Calculated properties

BaCl2 [No. 164] | RPBE+D3 | calculated bandgap energy: 5.21 eV
BaIn2Te4, 2D sheet, at the lattice parameters of BaBi2Te4 | PBEsol | calculated bandgap energy: 0.69 eV
Fe2NiPt [No. 47], at the lattice parameters of Fe2PtPd | SCAN | calculated bandgap energy: 0.00 eV
ordered Mg0.5Zn0.5O [No. 31] | LAK | calculated bandgap energy: 2.46 eV [lab value: Mg0.5Zn0.5O (alloy): band gap = 4.5 eV (film)]
ordered InSb0.5As0.5 [No. 115], P-4m2 ordering, 33% unlike pairs | PBE0 | calculated bandgap energy: 0.00 eV [lab value: InSb0.5As0.5 (alloy, zinc blende, F-43m): band gap = 0.11 eV (film, 5 K, magneto-infrared transmission)]
BrMgNZn [No. 160], at a pressure of 1.5 GPa | PBE+D3(BJ) | calculated bandgap energy: 1.29 eV
C6HfSi5 [No. 146] | rev-vdW-DF2 | calculated bandgap energy: 1.36 eV
2H-AlN | PBE0@PBE | calculated bandgap energy: 6.19 eV [lab value: band gap = 6.2 eV (wurtzite, 298 K)]
La3Si2 [No. 127], (110) plane strained biaxially by -0.5% | RPBE | calculated bandgap energy: 0.00 eV
GaAlNP [P3m1], -1% biaxial strain in the (10-10) plane | HSE06 (remark: doubtful: the step to a band edge, which was taken from another method's bands, may not hold here) | calculated bandgap energy: 0.00 eV
BrPbS2Sb [No. 12], ε = +2% along [100], all other strain components zero | HSE06@PBE | calculated bandgap energy: 1.96 eV
ZrSiO4 [Cmmm] | GW (G0W0 from PBE) | calculated bandgap energy: 3.16 eV [lab value: ZrSiO4 (phase not stated): band gap = 6.5 eV]